## MnNaAs (Pnma)
r2SCAN linear response results
magnon speed by linear response: 30.8 km/s

## YBO3 (Pnma)
PBE results
volume: 10.9 Å³/atom
experiment: YBO3 (Cmcm): volume 10.89 Å³/atom (diffraction)

## WC (Fm-3m)
r2SCAN+rVV10 results
density: 15.73 g/cm³
cohesive energy: 7.76 eV/atom
states at Fermi level: 0.49 per eV per atom
experiment: WC (P-6m2): density 15.8 g/cm³ (297 K, approximate), cohesive energy 376 kcal/mol, or 8.15 eV per atom

## Pt2Ni3O8 (C2/m)
r2SCAN+U results
magnetic moment: 0.00 μB/atom

## HfScLaBaO6 (R3)
HSE06 results
calculated band gap: 5.82 eV

## BeV2B6 (P6/mmm)
PBE results
density: 4.20 g/cm³
energy above competing phases: 90 meV/atom
cohesive energy: 6.19 eV/atom
states at Fermi level: 0.34 per eV per atom

## BiYLi2I6 (P2_1/m)
r2SCAN+D4 results
formation energy: -1.22 eV/atom

## Fe7Ca2O11 (C2/m)
r2SCAN+U results
density: 5.03 g/cm³
energy above competing phases: 12 meV/atom

## BaRbI3 (Pnma)
r2SCAN results
volume: 52.2 Å³/atom

## PdK2Br2Cl2 (Cmmm)
r2SCAN+rVV10 results
formation energy: -1.49 eV/atom

## W2BaKO6 (P4/mmm)
r2SCAN results
bulk modulus: 211 GPa

## CsCoFeO4 (I-4)
r2SCAN+rVV10 results
formation energy: -1.29 eV/atom

## Al2Ca5S8 (P-4)
r2SCAN results
density: 2.36 g/cm³
cohesive energy: 4.74 eV/atom

## HgBaSe2 (Pnnm)
r2SCAN+rVV10 results
density: 5.82 g/cm³
cohesive energy: 3.40 eV/atom

## ZrHfAsTe2 (R3m)
r2SCAN+rVV10 results
formation energy: -1.13 eV/atom

## RbNaO (P4/nmm)
r2SCAN+rVV10 results
magnetic moment: 0.00 μB/atom

## PtCaB (P2_13)
PBE results
formation energy: -0.61 eV/atom

## RuP4 (C2221)
PBE results
density: 4.76 g/cm³
energy above competing phases: 32 meV/atom
cohesive energy: 4.58 eV/atom
experiment: RuP4 (r (CdP4 type), P21/c): density 4.86 g/cm³ (298 K, X-ray density)

## Ni7Nb2Si5 (I4/mmm)
r2SCAN results
volume: 12.1 Å³/atom

## Ti2Ba2O5 (P4/mmm)
a learned potential, which relaxed it where DFT didn't results
volume, as a learned potential alone relaxes it: 14.10 Å³ per atom
formation energy, as a learned potential alone relaxes it: -3.155 eV per atom
energy above rivals, as a learned potential alone relaxes it: 63 meV per atom

## Ni8La (R-3m)
r2SCAN results
density: 8.44 g/cm³
energy above competing phases: 110 meV/atom
cohesive energy: 4.62 eV/atom

## NiMoO5P (C2/c)
r2SCAN results
largest atomic moment: 1.65 μB
magnetisation: 0.00 T
lead of parallel spins over the best other order: -66 meV per magnetic atom

## TiP2Se3S3 (P1)
HSE06 results
calculated least direct gap: 2.09 eV

## Hf5K4O12 (P-3m1)
an optimally tuned hybrid (PBE-based, with a spin-orbit correction) results
calculated excess of the least direct gap over the band gap, by the optimally tuned hybrid: 0.00 eV

## KVF6 (R-3m)
PBE+U results
formation energy: -3.07 eV/atom

## L12 Pt3Sn (Pm-3m)
r2SCAN results
bulk modulus: 222 GPa

## CuPS (Pnma)
HSE06 results
calculated least direct gap: 0.72 eV
density: 3.98 g/cm³
energy above competing phases: 20 meV/atom

## BeFe4Si5 (C2/m)
r2SCAN results
density: 6.12 g/cm³
energy above competing phases: 182 meV/atom
cohesive energy: 4.67 eV/atom
states at Fermi level: 0.07 per eV per atom

## Y3CaH4 (R-3m)
PBE results
density: 3.53 g/cm³
energy above competing phases: 59 meV/atom
cohesive energy: 3.42 eV/atom
states at Fermi level: 0.44 per eV per atom

## FeAgO2 (Pna2_1)
r2SCAN+U results
calculated least direct gap: 1.37 eV
experiment: FeAgO2 (3-layer polytype, R-3m): optical gap 1.82 eV (powder, diffuse reflectance)

## Ni3LaB2 (P6/mmm), treated as non-magnetic
r2SCAN results
shear modulus: 60 GPa
Young's modulus: 161 GPa

## Mo3Ti3Si2 (R32)
PBE results
magnetic moment: 0.00 μB/atom